Calculated properties

According to r2SCAN+rVV10, the Zr-Ni-Ga compound Zr4NiGa (#97) has a formation energy from the elements of -0.39 eV per atom. At the r2SCAN level, CdGeO3 ilmenite (R-3) shows an average volume per atom of 11.3 Å³/atom. Experiment gives CdGeO3 (C2/c) a volume of 12.98 Å³/atom (diffraction). According to r2SCAN, the Cu-Co-Zn-Ga compound CuCoZnGa (#216) has a formation energy from the elements of -0.08 eV per atom. At the PET-MAD-S 1.6 (machine-learned potential) level, the Y-Lu-Ru-In compound Y2LuRu2In (#139) shows an incompressibility of 89 GPa. At the WC level, Mn5Si (R32) shows a formation energy from the elements of -0.17 eV per atom. At the LDA level, RbKCsRhH6 (#156) shows a mean electronic dielectric constant ε∞ of 2.817, an orientationally averaged refractive index in the long-wavelength limit of 1.679 and a birefringence Δn (ne − no) of 0.026. At the HSE06 level, the Eu-Ti-Ir compound EuTi2Ir2 (#139) shows a calculated bandgap energy of 0.00 eV. At the rMS-RPBEl level, TiCoNiGa (I-4m2) (at 4 GPa) shows a density of electronic states g(E) within roughly 0.2 eV on either side of the Fermi level of 0.486 states/eV per atom and a mean Fermi speed of 2.070 10⁵ m/s. According to PBEsol, La6Sb3Se2S (#12) has an average volume per atom of 30.2 Å³/atom. According to r2SCAN+D3(BJ), AuPS2 (#8) (+0.8% uniaxial deformation along [001]) has an average volume per atom of 21.7 Å³/atom. At the vdW-DF3-opt2 level, Ti5S2Se6Te2 (#156) (+2% equibiaxial strain in (0001)) shows a density of electronic states g(E) within roughly 0.4 eV on either side of the Fermi level of 0.475 states/eV per atom, an energy difference ΔE with respect to the unstrained lattice of 6.633 meV atom⁻¹ and an average in-plane stress (tensile positive) of 2.337 GPa. At the LDA (VWN) level, Hf2WS3Te3 (#156) shows a density of electronic states g(E) within roughly 0.2 eV on either side of the Fermi level of 0.322 states/eV per atom.